Calculated properties

| Crystal | Symmetry | Case | expt. | Method | Remark | Result |
|---|---|---|---|---|---|---|
| Ge3Sn3N8 | C2 | - | - | DFT-PBE | - | hole effective mass (harmonic mean over directions) 1.602 mₑ |
| Ti3Co3SiGe2 | P-62m | - | - | revPBE | - | calculated bandgap 0.00 eV |
| trigonal magnesium tin nitride | P3m1 | under 8 GPa | MgSnN2 (alloy, Fm-3m) at ambient pressure: band gap = 2.3 eV | DFT-HSE06 | - | calculated smallest valence-to-conduction band gap at the same k-point 0.991 eV |
| rock-salt ScN | Fm-3m | - | ScN (Fm-3m): highest zone-centre phonon = 340.7 cm⁻¹ (film, spectroscopic ellipsometry) | TPSS | without LO-TO splitting | ω_max(Γ) 317 cm-1 |
| orthorhombic WTi3Si4 | Pmmm | - | - | DFT-PBE | without LO-TO splitting | ω_max(Γ) 407 cm-1 |
| cubic Zn4CuMn3 | Im-3m | - | - | DFT (LDA) | - | magnetic moment 0.00 μB/atom |
| Ti2Ga2SnGe | P4mm | - | - | DFT (LDA) | doubtful: it includes the strain energy of another functional's geometry | formation enthalpy -0.36 eV per atom |
| cubic TiSr2GeO6 | Fm-3m | - | - | DFT-PBE | doubtful | m_e* 1.53 mₑ |
| Ba3AsPO8 | R3m | +4.5% uniaxial strain along [0001] | - | HSE06@PBE | - | calculated smallest valence-to-conduction band gap at the same k-point 6.398 eV |
| tetragonal CuTi | P4/nmm | under biaxial strain of -4.5% in the (001) plane, other dimensions fixed | - | DFT (LDA) | without LO-TO splitting | ω_max(Γ) 355 cm-1 |
| ZrTaCu2 | P4mm | at 6 GPa | - | DFT-PBEsol | - | average volume per atom 15.1 A^3/atom |
| cuprostibite (dicopper antimonide) | - | (001) plane strained biaxially by -0.75% | - | DFT (LDA) | - | electronic density of states near the Fermi level (within about 0.2 eV) 0.278 states/eV per atom; elastic strain energy 0.843 meV/atom; mean biaxial stress (tension positive) -1.224 GPa |
| trigonal TiZr2Se6 | P-3m1 | - | - | HSEsol | doubtful: the step to a band edge, which was taken from another method's bands, may not hold here | calculated smallest valence-to-conduction band gap at the same k-point 0.754 eV |
| Ge3Sn | P21/m | +1.6% biaxial strain in the (001) plane, other dimensions held | - | PET-OMAD-S (machine-learned potential) | - | elastic strain energy 4.886 meV/atom; mean biaxial stress (tension positive) 1.843 GPa |
| tetragonal Al2TiLaO6 | P4/mmm | - | - | optB88-vdW | - | electronic density of states near the Fermi level (within about 0.2 eV) 0.194 states/eV per atom; spin polarization P close to the Fermi level 99.99 %; highest spin magnetic moment among all atomic sites 1.063 μ_B |
| monoclinic InGa2AsBi2 | Cm | - | - | DFT-PBE | - | average volume per atom 31.9 A^3/atom |
| rhombohedral PtCoSi4 | R-3m | - | - | DFT-PBEsol | - | average volume per atom 14.1 A^3/atom |
| tetragonal Re3P | I-42m | - | - | DFT-PBE | doubtful: it includes the strain energy of another functional's geometry | formation enthalpy -0.05 eV per atom |
| hexagonal GaInY2S6 | P-6m2 | under 4.5 GPa | - | DFT-r2SCAN | - | a-axis lattice constant 4.157 Å; c-axis lattice parameter 15.06 Å; crystallographic density D_x 4.086 g/cm^3; mean nearest-neighbor separation 2.486 Å; shortest S–neighbor distance in the first coordination shell 2.350 Å; longest S bond length in the first coordination shell 2.740 Å |
| monoclinic Ge2ZrTiO8 | P2 | (001) plane strained biaxially by -0.75% | - | DFT-r2SCAN | - | longest Ge bond length in the first coordination shell 2.012 Å; lattice strain Δd/d_0 of the (001) planes 1.025 % |
| cubic Fe3VN | Pm-3m | - | - | SevenNet-l3i5 (machine-learned potential) | - | formation enthalpy -0.18 eV per atom |
| tetragonal lead zirconate titanate 50/50 | P4/mmm | - | - | DFT-HSE06 | - | calculated smallest valence-to-conduction band gap at the same k-point 2.829 eV |
| trigonal PtSnS4 | P-3m1 | - | - | r2SCAN+rVV10 | - | m_e* 0.41 mₑ |
| rhombohedral ScLiS2 | R-3m | (0001) plane strained biaxially by -3% | - | PBE+D3(BJ)-ATM | - | lowest ω_opt(Γ) (< 0 if imaginary) 210.0 cm-1 |